First-principles data

According to PBEsol, LiCa2PSe (P4/mmm, #123) (-4.5% biaxial strain parallel to (001)) (remark: without LO-TO splitting) has a highest phonon wavenumber at q = 0 (without LO–TO splitting) of 703 cm⁻¹.

According to PET-MAD-S 1.6 (machine-learned potential), In2Al3As2Sb3 (Imm2, #44) (at the lattice parameters of In2Ga3As2Sb3) (remark: without LO-TO splitting) has a highest phonon wavenumber at q = 0 (without LO–TO splitting) of 345 cm⁻¹.

According to PBEsol, Lu2Tl2SSe3 (P3m1, #156) (remark: without LO-TO splitting) has a highest phonon wavenumber at q = 0 (without LO–TO splitting) of 249 cm⁻¹.

According to PBEsol, Sr4ZnCdAs4 (Cm, #8) (at the lattice parameters of Ca4ZnCdAs4) (remark: without LO-TO splitting) has a highest phonon wavenumber at q = 0 (without LO–TO splitting) of 235 cm⁻¹.

At the PET-OMat-S (machine-learned potential) level, TiPS (Immm, #71) (remark: without LO-TO splitting) shows a highest phonon wavenumber at q = 0 (without LO–TO splitting) of 360 cm⁻¹.

According to rVV10, Zr3TiP2S4 (Pm, #6) (remark: without LO-TO splitting) has a highest phonon wavenumber at q = 0 (without LO–TO splitting) of 375 cm⁻¹.

According to MACE-MPA-0 (machine-learned potential), TaP (I4_1md, #109) (-1.6% biaxial strain parallel to (001)) (remark: without LO-TO splitting) has a highest phonon wavenumber at q = 0 (without LO–TO splitting) of 345 cm⁻¹. Measurements on unstrained TaP (I41md) find a highest zone-centre phonon of 411 cm⁻¹ (single crystal, Raman at room temperature).

According to r2SCAN, Pb4Hg3S6Se (R3m) (at 1 GPa) (remark: without LO-TO splitting) has a highest phonon wavenumber at q = 0 (without LO–TO splitting) of 278 cm⁻¹.

At the HSE06 level, Rb2CuBr3Cl (Amm2, #38) (at the lattice parameters of Rb2AgBr3Cl) (remark: without LO-TO splitting) shows a highest phonon wavenumber at q = 0 (without LO–TO splitting) of 274 cm⁻¹.

At the MACE-MPA-0+D3(BJ) (machine-learned potential) level, KInO2 (Pna21) (remark: without LO-TO splitting) shows a highest phonon wavenumber at q = 0 (without LO–TO splitting) of 615 cm⁻¹.

At the PBEsol level, RbPtO6Cl (P312) (+1% uniaxial strain along [0001], other dimensions held) (remark: without LO-TO splitting) shows a highest phonon wavenumber at q = 0 (without LO–TO splitting) of 726 cm⁻¹.

At the rVV10 level, SnPtS2Te2 (P3m1, #156) (remark: without LO-TO splitting) shows a highest phonon wavenumber at q = 0 (without LO–TO splitting) of 256 cm⁻¹.

At the HSE06 level, MoCr7 (I4/mmm) (-1% biaxial strain in the (001) plane) (remark: without LO-TO splitting) shows a highest phonon wavenumber at q = 0 (without LO–TO splitting) of 360 cm⁻¹.

According to PBEsol, ordered Mg0.5Cd0.5O (R-3m, #166) (+1.6% biaxial strain parallel to (0001)) (remark: without LO-TO splitting) has a highest phonon wavenumber at q = 0 (without LO–TO splitting) of 479 cm⁻¹.

According to PET-MAD-S 1.6 (machine-learned potential), LiZrIrPb (F-43m, #216) (remark: without LO-TO splitting) has a highest phonon wavenumber at q = 0 (without LO–TO splitting) of 338 cm⁻¹.

At the r2SCAN level, SrFI (P4/nmm) (remark: without LO-TO splitting) shows a highest phonon wavenumber at q = 0 (without LO–TO splitting) of 297 cm⁻¹.

According to r2SCAN, Ag2Al2Se2TeS (P1, #1) (at 6 GPa) (remark: without LO-TO splitting) has a highest phonon wavenumber at q = 0 (without LO–TO splitting) of 461 cm⁻¹.

According to HSE06, TiSi2-type TiGe2 (remark: without LO-TO splitting) has a highest phonon wavenumber at q = 0 (without LO–TO splitting) of 323 cm⁻¹.

According to PET-OMat-S (machine-learned potential), NbAuAl2 (P4/mmm, #123) (+2% biaxial (100) strain at constant perpendicular cell length) (remark: without LO-TO splitting) has a highest phonon wavenumber at q = 0 (without LO–TO splitting) of 293 cm⁻¹.

At the PET-OMat-S (machine-learned potential) level, AgIn2PSe2 (I-4m2, #119) (remark: without LO-TO splitting) shows a highest phonon wavenumber at q = 0 (without LO–TO splitting) of 294 cm⁻¹.

At the SOGGA level, ordered PbSe0.5Te0.5 (P4/nmm, #129) (+2.4% biaxial (001) strain at constant perpendicular cell length) (remark: without LO-TO splitting) shows a highest phonon wavenumber at q = 0 (without LO–TO splitting) of 125 cm⁻¹.

At the r2SCAN level, WZrTa2Ge2 (I4mm, #107) (at the lattice parameters of HfZrTa2Ge2) (remark: without LO-TO splitting) shows a highest phonon wavenumber at q = 0 (without LO–TO splitting) of 247 cm⁻¹.

According to r2SCAN, HfTi3N2 (Imma) (remark: without LO-TO splitting) has a highest phonon wavenumber at q = 0 (without LO–TO splitting) of 633 cm⁻¹.

According to PBEsol, TaAgCo4 (F-43m, #216) (remark: without LO-TO splitting) has a highest phonon wavenumber at q = 0 (without LO–TO splitting) of 391 cm⁻¹.

At the r2SCAN level, AuZn5 (P-62m) (-1.5% biaxial strain in the (0001) plane) (remark: without LO-TO splitting) shows a highest phonon wavenumber at q = 0 (without LO–TO splitting) of 201 cm⁻¹.

According to PBEsol, CaNi3ZnAl (P2/m) (-1.5% uniaxial strain along [100], other dimensions held) (remark: without LO-TO splitting) has a highest phonon wavenumber at q = 0 (without LO–TO splitting) of 386 cm⁻¹.

At the SevenNet-l3i5 (machine-learned potential) level, Ti5Ir (Cmmm, #65) (remark: without LO-TO splitting) shows a highest phonon wavenumber at q = 0 (without LO–TO splitting) of 203 cm⁻¹.

According to HSE06, InZrCu4 (F-43m) (remark: without LO-TO splitting) has a highest phonon wavenumber at q = 0 (without LO–TO splitting) of 290 cm⁻¹.

At the MACE-MPA-0 (machine-learned potential) level, RhIr2Mg3 (P4/mmm, #123) (remark: without LO-TO splitting) shows a highest phonon wavenumber at q = 0 (without LO–TO splitting) of 290 cm⁻¹.

According to PBEsol+U, Li6S2Se (I4/mmm, #139) (remark: without LO-TO splitting) has a highest phonon wavenumber at q = 0 (without LO–TO splitting) of 478 cm⁻¹.

According to PET-OMat-S (machine-learned potential), VNb5N6 (P-62m, #189) (remark: without LO-TO splitting) has a highest phonon wavenumber at q = 0 (without LO–TO splitting) of 654 cm⁻¹.

At the PBEsol level, FrAgCu2Se2 (C2/m) (+2% biaxial strain in the (010) plane, other dimensions held) (remark: without LO-TO splitting) shows a highest phonon wavenumber at q = 0 (without LO–TO splitting) of 328 cm⁻¹.